compound & symmetry & system & method & result & expt. \\
\hline
Ga3Se2S & P3m1 & at 8 GPa & PBE0-1/3 & calculated min. direct gap 3.371 eV & - \\
Ba$_2$YInAg$_2$S$_2$Se$_4$ & #12 & +0.75% axial strain in the [100] direction & r2SCAN0 & calculated min. direct gap 2.320 eV & - \\
ZnCdTe2 & P-4m2 & -1.5% uniaxial strain along [110] & r²SCAN & calculated min. direct gap 1.328 eV & - \\
In4AlP4As & R3m & +1% biaxial strain in the (11-20) plane & HSE & calculated min. direct gap 1.181 eV; energy difference ΔE with respect to the unstrained lattice 2.181 meV per atom; avg. in-plane stress (+ = tension) 1.399 GPa & - \\
CTe$_2$ & #136 & at 1.5 GPa & HSE06+D3 & calculated min. direct gap 1.815 eV & - \\
Ag$_2$HgGeSe$_3$Te & #8 & - & HSEsol & calculated min. direct gap 0.269 eV & - \\
Li$_2$AgF$_3$ & #164 & - & LDA & calculated min. direct gap 2.309 eV & - \\
Hf$_2$ZrSn$_2$S$_{10}$ & #164 & - & HSE06+D3(BJ) & calculated min. direct gap 2.533 eV & - \\
R-Nb$_2$O$_5$ & - & [001] axis strained by +2.4%, remaining dimensions unchanged & vdW-DF3-opt1 & calculated min. direct gap 2.906 eV & unstrained Nb2O5 (orthorhombic T-phase, Pbam): band gap 3.42 eV (powder, UV-vis spectroscopy) \\
Zr$_2$N$_2$Te & #71 & biaxially strained by +3% in the (001) plane, cell otherwise fixed & r2SCANh & calculated min. direct gap 1.199 eV; median optical transition energy 4.706 eV & - \\
C$_6$H$_{10}$O$_6$ & #5 & at 2 GPa & ωB97X & calculated min. direct gap 11.52 eV & - \\
orthorhombic BeSiN$_2$ & - & (001) biaxial strain, ε = +0.75% & TASK & calculated min. direct gap 6.772 eV & - \\